DFT results

formula & symmetry & case & theory & remark & result & lab value \\
\hline
Pt$_{2}$Pd$_{2}$Se$_{4}$Te$_{3}$S & - & sheet & r²SCAN & - & average distance from each atom to its closest neighbor 2.434 Å; thickness excluding van der Waals radii 1.854 Å; length of lattice vector a 8.275 Å; unit-cell parameter b 8.357 Å; average distance between S and its 3 nearest neighbours 2.321 Å; average distance between Te and its 3 nearest neighbours 2.578 Å & - \\
Sn2SSeTe2 & P3m1 & neutral Sn-on-Te antisite (site 2 of 2), 24-atom cell, from the pure elements & SCAN & doubtful: it includes the strain energy of another functional's geometry & E$_{form}$ 0.00 eV & - \\
β-HgS & F-43m & (110) surface, 18.7 Å film & HSE & - & EA 5.02 eV & - \\
2H-molybdenum ditelluride & - & - & GLLB-SC & - & calculated band gap 1.25 eV & band gap 0.83 eV (2H hexagonal) \\
InGaZnO$_{4}$ (IGZO) & R3m, #160 & (11-20) slab, 4.9 Å film & GGA-PBEsol & - & ionization energy 5.76 eV & - \\
Na$_{4}$SnS$_{4}$ (sodium tetrathiostannate) & P-42$_{1}$c, #114 & - & HSE06@PBE & - & calculated band gap 3.04 eV & Na4SnS4 (tetragonal, second modification): band gap 3.25 eV \\
HfNCl & Pmmn & sheet, 1 layer & PET-OMat-S+D3(BJ) (machine-learned potential) & - & formation energy from the elements -2.03 eV atom⁻¹ & - \\
BiSb$_{3}$O$_{4}$Br$_{4}$ & - & Sn dopant on a Sb site (Sn$_\text{Sb}$) (site 2 of 2) in a sheet, 1 in 6 & r²SCAN & - & length of lattice vector a 5.412 Å; thickness excluding van der Waals radii 5.666 Å; average distance from the impurity site to the 4 nearest atoms 2.213 Å; per-atom area change ΔA/A$_{0}$ -0.081 % & - \\
SiGe & Pm, #6 & neutral O interstitial defect (O$_\text{i}$), 32-atom cell, Ge-rich & WC & doubtful: it includes the strain energy of another functional's geometry & E$_{form}$ -1.98 eV & - \\
zinc-blende AlP & F-43m & - & WC & - & calculated smallest direct gap 2.934 eV & smallest direct gap 3.55 eV (300 K) \\
SrCuSb & P6$_{3}$/mmc, #194 & (11-20) slab, 8.9 Å film & GGA-PBEsol & - & surface formation energy 0.88 J m-2 & - \\
SrCaIr3O8 & R3m & F substituting for O (site 3 of 4), 1 in 16 & r²SCAN & doubtful: it includes the strain energy of another functional's geometry & ΔE$_{sub}$ -0.83 eV & - \\
Ti2GaAl & Pmmm & (110) surface, 9.3 Å film & RPBE & - & work function 4.17 eV & - \\
P (phosphorus) & Cmce, #64 & substitutional S atom (S$_\text{P}$), 1 in 24 & DFT-LDA & - & density of electronic states g(E) within roughly 0.4 eV on either side of the Fermi level 0.174 states/eV per atom & - \\
NbSSe & R3m & sheet, 4 layers & DFT-LDA & - & density of electronic states g(E) within roughly 0.2 eV on either side of the Fermi level 0.890 states/eV per atom & - \\
t-tellurium & - & - & GGA-PBE & - & length of lattice vector a 4.513 Å; c-axis length 5.960 Å & a = 4.457, c = 5.927 Å (hexagonal) \\
GeSc2Se2Te2 & Imm2 & - & r²SCAN & - & calculated band gap 0.56 eV & - \\
Ga$_{2}$AlP$_{3}$ & Imm2, #44 & - & r²SCAN+D3(BJ) & - & volume per atom 20.1 Å3/atom & - \\
WPtNi & Imm2, #44 & (100) slab, 5.4 Å film & GGA-PBEsol & - & density of electronic states g(E) within roughly 0.2 eV on either side of the Fermi level 0.696 states/eV per atom & - \\
HfTaTi$_{2}$O$_{8}$ & C2/m, #12 & - & LAK & - & magnetic moment 0.08 μB per atom & - \\
Mg$_{3}$S$_{2}$Te & P3m1, #156 & Al dopant on a Mg site (Al$_\text{Mg}$) (next to 1 S and 3 Te), 1 in 12 & RPBE+D3 & doubtful & total magnetic moment per cell 0.100 Bohr magnetons; largest atomic spin magnetic moment 0.007 Bohr magnetons & - \\
Li$_{2}$Si & R-3m, #166 & - & GGA-PBEsol & - & density of electronic states g(E) within roughly 0.4 eV on either side of the Fermi level 0.190 states/eV per atom & - \\
Mo$_{3}$RuNi$_{2}$Si$_{3}$ & P3m1, #156 & neutral vacant Si site (Va$_\text{Si}$) (next to 1 Ni and 3 Ru), 36-atom cell & GGA-PBE & - & density of electronic states g(E) within roughly 0.4 eV on either side of the Fermi level 0.555 states/eV per atom & - \\
InGaSe$_{2}$ & P6$_{3}$mc, #186 & sheet, 2 layers & DFT-LDA & - & cleavage energy 0.22 J m-2 & - \\
ScTaO$_{4}$ (scandium tantalate) & C2/c, #15 & - & HSE03 & - & calculated band gap 5.13 eV & - \\
HfZr$_{3}$O$_{8}$ & Pmm2, #25 & neutral F interstitial defect (F$_\text{i}$), 24-atom cell & GGA-PBE & - & total magnetic moment per cell 0.988 Bohr magnetons; largest atomic spin magnetic moment 0.101 Bohr magnetons & - \\
hexagonal diamond Sn & P63/mmc & (10-11) surface, 8.8 Å film, hydrogen-capped & DFT-LDA & - & EA 4.05 eV & - \\
PtCu$_{4}$ & R-3m, #166 & - & PET-OMat-S (machine-learned potential) & - & compression modulus 160 GPa & - \\
Ag$_{2}$TlInI$_{4}$ & I422, #97 & - & HSEsol & doubtful: it includes the strain energy of another functional's geometry & mixing energy relative to AgTlI$_{2}$ and AgInI$_{2}$ in the I4/mcm structure 0.396 meV/atom & - \\
SnS (tin monosulfide) & Pnma, #62 & (010) slab, 4.0 Å film & GGA-PBEsol & - & EA 3.99 eV & SnS (Pnma): electron affinity 3.65 eV (single crystal, 300 K, XPS and IPES) \\
InGaAl2N4 & P-42m & - & HSE & - & calculated max. energy gap near E$_{F}$ 3.132 eV; calculated HOMO-LUMO gap 3.132 eV & - \\
CoSi$_{2}$ (cobalt disilicide) & - & (111) film, about 12 Å thick, with Ta for the outermost Si & DFT-LDA & - & density of electronic states g(E) within roughly 0.2 eV on either side of the Fermi level 0.345 states/eV per atom & - \\